Task: estimate the r2SCAN result for the CuZrGe(001) surface (P4/nmm) (6.7 Å thick).
Answer: average nearest-neighbor distance 2.681 angstrom, slab thickness d between the centres of the outermost atoms 3.944 angstrom and minimum interatomic distance 2.672 angstrom

Q: What does MS1 give for lead on the silicon site in Pt<sub>5</sub>Ba<sub>2</sub>Si (I4mm) (substitution level 1/4)?
A: The N(E) within ~0.4 eV of E<sub>F</sub> is 0.384 states/eV per atom.

Q: What does SevenNet-l3i5 (machine-learned potential) give for a neutral Te vacancy (site 5 of 7) in CdZn6Te7 (R3m) (42-atom cell, from the pure elements)?
A: The defect formation enthalpy ΔH<sub>f</sub> is 2.7 eV.

Q: What does HSE06 give for wurtzite-stannite CdCu<sub>2</sub>SiS<sub>4</sub>?
A: The calculated largest energy gap near the Fermi level is 2.333 eV and the calculated HOMO-LUMO gap is 2.333 eV.
Experiment gives CdCu2SiS4 (Pmn21) a band gap of 2.52 eV (powder, UV/Vis/NIR diffuse reflectance).

Task: estimate the HSE06 result for SnPbZn<sub>2</sub>Rb<sub>4</sub> (Amm2) (remark: doubtful: it includes the strain energy of another functional's geometry).
Answer: ΔH<sub>f</sub> -0.2 eV/atom

Q: What does r2SCAN give for the (110) surface of Fe2CoPd3 (P4/mmm) (11.2 Å film)?
A: The E<sub>vac</sub> − E<sub>F</sub> is 4.6 eV.

Q: What does rMGGAC give for the RuCoYGe<sub>2</sub>(100) surface (I-4m2) (4.0 Å thick)?
A: The N(E) within ~0.2 eV of E<sub>F</sub> is 0.349 states/eV per atom and the near-E<sub>F</sub> spin polarization is -14.91 %.

Task: estimate the HSE03 result for an isolated sheet of ScGeBiTe<sub>4</sub> (R3m) (number of layers: 1) (remark: doubtful).
Answer: electron affinity 4.9 eV

Task: estimate the HSE06 result for cadmium on the zirconium site (6-fold site) in AlZr<sub>3</sub>C<sub>2</sub> MAX phase (substitution level 1/18).
Answer: N(E) within ~0.4 eV of E<sub>F</sub> 0.236 states/eV per atom

Task: estimate the HSE06 result for KCN<sub>5</sub>O<sub>2</sub> (Cc).
Answer: calculated E<sub>gap</sub> 4.3 eV

Task: estimate the optPBE-vdW result for a neutral yttrium-site vacancy (next to 7 Au, 1 Sn and 6 Y) in SnAu<sub>5</sub>Y<sub>6</sub> (Cmmm) (supercell size: 36 atoms).
Answer: N(E) within ~0.4 eV of E<sub>F</sub> 0.650 states/eV per atom

Q: What does HSE06 give for the (110) surface of CsO (Cmce) (8.0 Å film)?
A: The calculated E<sub>gap</sub> is 1.9 eV.

Q: What does HSE06 give for CuNi<sub>6</sub>Al (P4/mmm)?
A: The calculated E<sub>gap</sub> is 0.0 eV.

Q: What does PBEsol give for iridium on the iron site (6-fold site) in triiron tetraoxide (I4<sub>1</sub>/amd) (substitution level 1/12)?
A: The energy of substitution is 4.6 eV.

Q: What does LDA give for the fluorite-type Sn<sub>2</sub>Pt(311) surface (Fm-3m) (3.9 Å thick)?
A: The E<sub>vac</sub> − E<sub>F</sub> is 4.3 eV.

Task: estimate the PBEsol result for RaCa2Sb2 (P-3m1).
Answer: atomic volume 39 Å³ per atom